Simulation summary

Q: What does SCAN give for tetragonal PbVO3 (FM ordering)?
A: The magnetic moment is 0.2 Bohr magnetons per atom.

Task: estimate the DFT (PBEsol) result for MnW2Si in Fm-3m (remark: not the ground state).
Answer: magnetic moment 0.4 Bohr magnetons per atom

Q: What does DFT (PBEsol) give for ZrFe2 in Fd-3m (on the lattice of ZrV2)?
A: The magnetic moment is 1.1 Bohr magnetons per atom.
In experiments on ZrFe2 (Fd-3m), the net moment is 1.15 μB/atom (at 4.2 K, from the saturation magnetisation, on a single crystal).

Task: estimate the MS2 result for CoAg2Cu in Pmm2 (ε_biax = +3% in the (001) plane).
Answer: magnetic moment 0.5 Bohr magnetons per atom

Q: What does DFT (PBE) give for RbLaMnO3 in Imm2 (at 2 GPa)?
A: The magnetic moment is 0.6 Bohr magnetons per atom.

Q: What does DFT-LDA give for CoI2 in P-3m1 (1 GPa)?
A: The magnetic moment is 0.3 Bohr magnetons per atom.

Task: estimate the WC result for SrFeO2 in P4/mmm (ε_biax = +1.6% in the (001) plane).
Answer: magnetic moment 0.8 Bohr magnetons per atom

Task: estimate the DFT (PBEsol) result for VNbAs2Cl2 in P2/m (ε_biax = +2% in the (010) plane).
Answer: magnetic moment 0.0 Bohr magnetons per atom

Q: What does DFT (r2SCAN) give for MnS2 in Pnnm (-0.75% uniaxial strain along [100])?
A: The magnetic moment is 0.0 Bohr magnetons per atom.

Task: estimate the PW91 result for MnS in P6_3/mmc (remark: not the ground state).
Answer: magnetic moment 1.1 Bohr magnetons per atom

Task: estimate the PBE+D3(BJ) result for W3VS7Se in P3m1 (ε_biax = +2.4% in the (0001) plane).
Answer: magnetic moment 0.1 Bohr magnetons per atom

Q: What does DFT (PBEsol) give for LaCeH6 in R-3m?
A: The magnetic moment is 0.1 Bohr magnetons per atom.

Q: What does DFT (PBE) give for Gd2CoGa4Al4 in P4/mmm (sheared by +2.4% between the [110] and [001] axes)?
A: The magnetic moment is 1.3 Bohr magnetons per atom.

Task: estimate the hybrid DFT (HSE06) result for Sr2HfRuO6 in I4/m.
Answer: magnetic moment 0.2 Bohr magnetons per atom

Task: estimate the TPSS result for marcasite-type CrSb2 (cell parameters taken from NiSb2).
Answer: magnetic moment 0.9 Bohr magnetons per atom
Experimentally, unstrained CrSb2 (I4/mcm) has a saturation moment per atom of 0.4 μB (saturation moment).

Task: estimate the PBE+U result for LiCoHfO4 in Imma.
Answer: magnetic moment 0.0 Bohr magnetons per atom

Task: estimate the DFT (PBE) result for Cs2Ni2Cl3I3 in Cm (spins alternating (001) planes).
Answer: magnetic moment 0.0 Bohr magnetons per atom

Q: What does DFT (PBEsol) give for PdNi3 in Pmmm?
A: The magnetic moment is 0.6 Bohr magnetons per atom.
Experiment gives Ni0.75Pd0.25 (alloy, Fm-3m) a saturation moment per atom of 0.59 μB.

Q: What does AM05 give for K2NiF4-type K2CoF4?
A: The magnetic moment is 0.4 Bohr magnetons per atom.

Q: What does rev-vdW-DF2 give for CrPS4 in C2/m (-0.75% biaxial strain in the (001) plane)?
A: The magnetic moment is 0.5 Bohr magnetons per atom.

Task: estimate the DFT-LDA result for Ru3Co in Pmm2.
Answer: magnetic moment 0.0 Bohr magnetons per atom

Task: estimate the optB86b-vdW result for Mn3Al in I4/mmm (ε_biax = -1% in the (001) plane).
Answer: magnetic moment 0.4 Bohr magnetons per atom

Q: What does DFT-LDA give for RhCo in R-3m?
A: The magnetic moment is 1.0 Bohr magnetons per atom.

Task: estimate the DFT (PBE) result for Mn3Ge in Pm-3m.
Answer: magnetic moment 1.3 Bohr magnetons per atom
Experimentally, Mn3Ge (D0_22, I4/mmm) has a saturation moment per atom of 0.23 μB (298 K, composition Mn3.4Ge).

Task: estimate the DFT-LDA result for CaCu5-type LaCo5.
Answer: magnetic moment 1.1 Bohr magnetons per atom
Measurements on LaCo5 (P6/mmm) find a saturation moment per atom of 1.22 μB.

Task: estimate the DFT-LDA result for FeGeSi in Ima2 (spins antiparallel between neighbouring (110) planes).
Answer: magnetic moment 0.0 Bohr magnetons per atom

Q: What does LDA (VWN) give for a nanosheet of CrSe2?
A: The magnetic moment is 0.7 Bohr magnetons per atom.

Q: What does DFT (PBEsol) give for Co2NiAg in P3m1 (under uniaxial strain of +1% in the [0001] direction)?
A: The magnetic moment is 1.0 Bohr magnetons per atom.

Task: estimate the DFT (r2SCAN) result for L12 Fe3Pt in Pm-3m (at 9 GPa) (remark: doubtful).
Answer: magnetic moment 2.3 Bohr magnetons per atom
Experimentally, Fe3Pt (Cu3Au type, Pm-3m) at ambient pressure has a saturation moment per atom of 2.24 μB (0 K, ordered state).

Task: estimate the LDA (VWN) result for rock-salt NdSe in Fm-3m.
Answer: magnetic moment 1.9 Bohr magnetons per atom

Q: What does DFT (PBEsol) give for PdPt2Ni2 in Imm2 (on the lattice of CoPt2Ni2)?
A: The magnetic moment is 0.4 Bohr magnetons per atom.

Task: estimate the WC result for Fe3Co4PtPd4 in Pmm2.
Answer: magnetic moment 1.4 Bohr magnetons per atom